Simulation summary

Compound & Space group & Theory & Remark & Result & observed \\
\hline
AlZnSbTe & P3m1 & HSE06 & - & theoretical direct band gap 1.88 eV & - \\
half-Heusler BiPdY & F-43m & r2SCAN & - & theoretical direct band gap 0.18 eV & band gap = 0.1 eV (4.6 K, scanning tunnelling spectroscopy) \\
WS2 & R3m & HSE06+D3 & - & theoretical direct band gap 2.50 eV; D_calc 8.21 g/cm3; energy above the lowest-energy combination of other phases -910 meV/atom & smallest direct gap = 2.06 eV (3R, 77 K, A exciton transition energy, exciton binding not added), density = 7.73 g/cm³ (3R) \\
GaSe2 & Pnnm & HSE06 & - & theoretical direct band gap 0.57 eV; theoretical band gap with SOC 0.46 eV & - \\
Ga5SmNd2O12 & I4_1/acd & HSE06 & 4f levels left out & theoretical direct band gap 4.99 eV & - \\
orthorhombic BeSiN2 & - & HSE06 & - & theoretical direct band gap 6.66 eV; D_calc 3.26 g/cm3; energy above the lowest-energy combination of other phases -140 meV/atom & density = 3.24 g/cm³ (298 K, X-ray) \\
pseudowollastonite-type SrGeO3 & - & HSE06 & - & theoretical direct band gap 5.34 eV & SrGeO3 (cubic perovskite, Pm-3m): smallest direct gap = 3.5 eV \\
Sr2HgSn & Fm-3m & HSE06 & - & theoretical direct band gap 0.57 eV & - \\
MoO3-II & P2_1/m & HSE06 & - & theoretical direct band gap 4.26 eV & MoO3 (orthorhombic alpha-MoO3, Pnma): smallest direct gap = 3.2 eV (nanostructure, diffuse reflectance spectroscopy) \\
cubic pyrochlore Y2Ge2O7 & - & HSE06 & - & theoretical direct band gap 5.31 eV; theoretical band gap with SOC 5.19 eV & - \\
Ta2BeSiO8 & I-4m2 & HSE06 & - & theoretical direct band gap 4.90 eV; D_calc 7.46 g/cm3; energy above the lowest-energy combination of other phases 70 meV/atom & - \\
Li2NbVS4 & Pmma & HSE06 & - & theoretical direct band gap 1.40 eV; theoretical band gap with SOC 1.21 eV & - \\